Calculated properties

With DFT-PBE, we obtain for Li2PbTiO4 (I-4m2) (at 6 GPa) an average volume per atom of 12 Å³ per atom.
With HSE06@PBE, we obtain for ordered GaTe₀.₇₅Se₀.₂₅ (P3m1, trigonal) (+1% uniaxial strain along [0001]) a computed minimum vertical band gap of 0.970 eV.
With PET-OMAD-S (machine-learned potential), we obtain for HfZr₄CN₄ (Imm2, orthorhombic) (+2.25% shear strain between [100] and [001]) a strain energy per atom of 3.856 meV/atom and a shear stress of 4.633 GPa.
Calculations on NdLa (R3̄m, rhombohedral) (+1.5% biaxial strain in the (0001) plane) with DFT-PBE yield a computed band-gap energy of 0.0 eV.
Calculations on ordered Hg₀.₂Zn₀.₈Te (I4̄m2, tetragonal) with SevenNet-l3i5 (machine-learned potential) yield a lowest zone-center optical phonon frequency (negative if imaginary) of 26.58 cm⁻¹.
Calculations on Cd3S2Se (Cm) with DFT-PBEsol yield an average volume per atom of 26 Å³ per atom.
With DFT-r2SCAN, we obtain for CsCl-type ruthenium monoaluminide a bulk modulus B0 of 224 GPa. Experimentally, it has a bulk modulus of 208 GPa (polycrystal, experimental column of Table 8).
Calculations on LaTiPt2 (Fm-3m) with MACE-MPA-0 (machine-learned potential) (remark: not the ground state) yield a lowest zone-center optical phonon frequency (negative if imaginary) of -32.69 cm⁻¹.
With GFN1-xTB (tight binding), we obtain for Ga₄P₂AsSb (P4̄2m, tetragonal) an average volume per atom of 24 Å³ per atom.
Calculations on BeSe (P63/mmc) with DFT-r2SCAN yield a bulk modulus B0 of 93 GPa. In the lab, BeSe (zinc blende (B3), F-43m) shows a bulk modulus of 92.2 GPa (powder, 300 K).
Calculations on HfGeSi₂O₈ (Imm2, orthorhombic) with DFT-PBE yield a me* of 0.35 m_0.
Calculations on ZrN (P63/mmc) with DFT (LDA) yield an E_form of -2.4 eV/atom. In experiments on ZrN (Fm-3m), the formation enthalpy is -87 kcal/mol, or -1.89 eV/atom (298 K).
Calculations on HfAsI (P3m1, trigonal) (+2% biaxial strain in the (0001) plane, other dimensions held) with GW (G0W0 from PBE) (remark: doubtful: the step to a band edge, which was taken from another method's bands, may not hold here) yield a computed minimum vertical band gap of 2.543 eV.
With DFT-PBE, we obtain for SnGeSi2O8 (Pm) (-1% biaxial strain in the (010) plane) a maximum first-shell bond length around oxygen of 2.085 Å and an εzz (z normal to the (010) plane) of 0.650 %.
Calculations on LiMgAs (F-43m) (+0.75% uniaxial strain along [001]) with DFT-PBE yield a computed band-gap energy of 1.3 eV.
Calculations on TaNbMo2 (P2/m) (+3.6% uniaxial strain along [100]) with DFT-PBEsol yield an average volume per atom of 16 Å³ per atom.